vacancy-ordered double perovskite Rb2SeBr6 (Fm-3m) was studied in HSE06, where its volume per atom equals 35 Å3/atom. Within HSE06+D3(BJ), C5 P4 (R3c) (pressurized to 1 GPa) is found to have a volume per atom of 19 Å3/atom. Within HSE06, tetragonal WO3 (P4/ncc) (-1% biaxial strain in the (001) plane) is found to have a volume per atom of 14 Å3/atom. In experiments on unstrained WO3 (P4/ncc), the volume is 13.74 Å³/atom (diffraction). Within PBEsol, BaMn2Bi2 (I4/mmm) (at 0.5 GPa) is found to have a volume per atom of 27 Å3/atom. Within PBEsol, Ge3 La2 Pt1 (Pmm2) is found to have a volume per atom of 23 Å3/atom. Al4 As3 Ga1 N2 (I-4m2) was studied in SG4, where its volume per atom equals 17 Å3/atom. Within HSEsol, Fe1 Ga1 Si1 (F-43m) (remark: doubtful: a missing or small moment may come from starting with too little spin, or none) is found to have a volume per atom of 13 Å3/atom. RbHgP (P4/nmm) was studied in r2SCAN, where its volume per atom equals 28 Å3/atom. Within LDA, cinnabar-type mercuric selenide (P3_221) (biaxially strained by -1.5% in the (11-20) plane) is found to have a volume per atom of 24 Å3/atom. As measured, unstrained HgSe (F-43m) has a volume of 28.07 Å³/atom (diffraction). WMo2Mn (F-43m) was studied in vdW-DF3-opt2, where its volume per atom equals 14 Å3/atom. tin(IV) selenide (P2_1) was studied in PBEsol, where its volume per atom equals 31 Å3/atom. As measured, SnSe2 (P-3m1) has a volume of 25.74 Å³/atom (diffraction). As1 Ga4 In1 N3 Sb1 (Cm) was studied in PBEsol, where its volume per atom equals 17 Å3/atom. Within HSE06, Ag1 Ni1 Ti4 (P4/mmm) is found to have a volume per atom of 16 Å3/atom. Within LDA, As1 Cd2 I1 (I-42d) (pressurized to 3 GPa) is found to have a volume per atom of 30 Å3/atom. Al3 Ge1 Sr2 (R-3m) was studied in MACE-MPA-0 (machine-learned potential), where its volume per atom equals 23 Å3/atom. Al1 Ba2 Te4 (P2_1/m) was studied in PET-OMat-S (machine-learned potential), where its volume per atom equals 38 Å3/atom. InN (F-43m) (-3% biaxial strain in the (110) plane) was studied in HSE12s, where its volume per atom equals 15 Å3/atom. Measurements on unstrained InN (P63mc) find a volume of 15.39 Å³/atom (diffraction). V1 W1 (Cmmm) was studied in MACE-MPA-0 (machine-learned potential), where its volume per atom equals 15 Å3/atom. C2 Ir1 Pt1 Sr2 (Pmmm) was studied in HSE06, where its volume per atom equals 20 Å3/atom. cubic BaFeO3 (biaxially strained by +2.4% in the (111) plane) was studied in LDA, where its volume per atom equals 12 Å3/atom. In the lab, unstrained BaFeO3 (R3m) shows a volume of 13.08 Å³/atom (293 K, diffraction). Within r2SCAN+rVV10, Al1 O7 Si2 Y1 (C2) is found to have a volume per atom of 11 Å3/atom. Within r2SCAN, B2NP (P-4m2) (at 2 GPa) is found to have a volume per atom of 9 Å3/atom. Be1 Se3 Zn2 (Imm2) was studied in r2SCAN+D3(BJ)-ATM, where its volume per atom equals 20 Å3/atom. Ba2 O6 Sn1 Zr1 (Fm-3m) (pressurized to 4 GPa) was studied in rigid-ion Morse (force field), where its volume per atom equals 14 Å3/atom.